Benchmark for Er4Ni2InGe4 (C2/m)

### Volume
| source | value | notes |
|---|---|---|
| r2SCAN | 19.18 Å³/atom | calculated |
| lab | 19.34 Å³/atom | 293 K, diffraction |